DFT results

When a 2D sheet of orthorhombic palladium disulfide (2 ML) is calculated with rev-vdW-DF2, the calculated lowest direct band-gap energy E<sub>dir</sub> is 1.247 eV. When Ag<sub>2</sub>HgSiS<sub>3</sub>Te (space group Cm) is calculated with HSEsol, the calculated lowest direct band-gap energy E<sub>dir</sub> is 1.290 eV. We ran r²SCAN on rubidium calcium chloride (100) (space group P4/mbm) (film 11.0 angstroms in thickness) and found that its calculated lowest direct band-gap energy E<sub>dir</sub> is 5.568 eV. When YbCeSe<sub>3</sub> (100) (space group Cmcm) (film 6.0 angstroms in thickness) is calculated with HSE, the calculated lowest direct band-gap energy E<sub>dir</sub> is 0.430 eV. When a (110) thin film of NaBa<sub>2</sub>RuO<sub>6</sub> (thickness ≈ 12 Å, N substituted for the outermost O) is calculated with HSE (remark: doubtful), the calculated lowest direct band-gap energy E<sub>dir</sub> is 0.846 eV. In experiments on TaNO (P21/c), the smallest direct gap is 2.67 eV (powder, optical). We ran HSEsol on baddeleyite-type TaNO and found that its calculated lowest direct band-gap energy E<sub>dir</sub> is 3.272 eV. As measured, ZnSe (F-43m) has a band gap of 2.58 eV (298 K, direct). When zinc selenide (space group Pmmn) is calculated with mBEEF, the calculated lowest direct band-gap energy E<sub>dir</sub> is 1.923 eV. We ran r²SCAN on BaScAgS<sub>2</sub>Se (110) (space group Cmcm) (film 7.7 angstroms in thickness) and found that its calculated lowest direct band-gap energy E<sub>dir</sub> is 2.174 eV. We ran HSE on BaTeS<sub>3</sub> (001) (space group Pnma) (film 16.5 angstroms in thickness) and found that its calculated lowest direct band-gap energy E<sub>dir</sub> is 2.917 eV. We ran HSE on Ba<sub>2</sub>PN<sub>3</sub> (110) (space group Cmcm) (film 16.4 angstroms in thickness) and found that its calculated lowest direct band-gap energy E<sub>dir</sub> is 1.606 eV. We ran r2SCAN+rVV10 on the (100) facet of SnAg2BeSe4 (space group I-4) (film thickness 8.8 Å) and found that its calculated lowest direct band-gap energy E<sub>dir</sub> is 1.184 eV. When Li<sub>2</sub>TlCl<sub>3</sub> (space group Immm) is calculated with HSE, the calculated lowest direct band-gap energy E<sub>dir</sub> is 4.958 eV. We ran GGA-PBEsol on the (100) surface of In2GaAl2As5 (space group C2) (18.5 Å film) and found that its calculated lowest direct band-gap energy E<sub>dir</sub> is 0.913 eV. Experimentally, bulk GaSe (phase not stated) has a smallest direct gap of 2.0 eV (single crystal, 298 K, E0 reflection peak at zone centre, same for both polarizations). When a 2D sheet of γ′-gallium selenide (2 ML) is calculated with HSE12s, the calculated lowest direct band-gap energy E<sub>dir</sub> is 2.420 eV. When barium hafnium sulfide (10-10) (space group R-3c) (film 8.1 angstroms in thickness) is calculated with HSEsol, the calculated lowest direct band-gap energy E<sub>dir</sub> is 2.804 eV. We ran r²SCAN on CuAlSeTe (010) (space group Cc) (film 12.2 angstroms in thickness) and found that its calculated lowest direct band-gap energy E<sub>dir</sub> is 1.429 eV. We ran r²SCAN on the (001) surface of SnGe3 (space group Cmcm) (6.3 Å film, hydrogen-capped) and found that its calculated lowest direct band-gap energy E<sub>dir</sub> is 1.679 eV. We ran HISS on WMoAl<sub>2</sub>N<sub>4</sub> (11-20) (space group P3m1) (film 4.5 angstroms in thickness) and found that its calculated lowest direct band-gap energy E<sub>dir</sub> is 0.742 eV. We ran HSE on CaMgGe (100) (space group Pnma) (film 18.5 angstroms in thickness) and found that its calculated lowest direct band-gap energy E<sub>dir</sub> is 0.565 eV. When bulk As (black arsenic, Cmce) is measured, the band gap is 0.3 eV (direct, bulk). We ran GW (G₀W₀@HSE06) on a 2D sheet of gray arsenic (space group R-3m) (2 ML) and found that its calculated lowest direct band-gap energy E<sub>dir</sub> is 2.814 eV. When RbK2NbO4 (space group I-42m, No. 121) is calculated with HSE, the calculated lowest direct band-gap energy E<sub>dir</sub> is 5.163 eV. When PbSn<sub>4</sub>S<sub>5</sub> (100) (space group I4) (film 9.1 angstroms in thickness) is calculated with HISS, the calculated lowest direct band-gap energy E<sub>dir</sub> is 1.923 eV. When KLiO (110) (space group Cmce) (film 12.8 angstroms in thickness) is calculated with GGA-PBEsol, the calculated lowest direct band-gap energy E<sub>dir</sub> is 1.680 eV. We ran HSE on In<sub>5</sub>N<sub>2</sub>PAs<sub>2</sub> (100) (space group Imm2) (film 7.8 angstroms in thickness) and found that its calculated lowest direct band-gap energy E<sub>dir</sub> is 1.409 eV.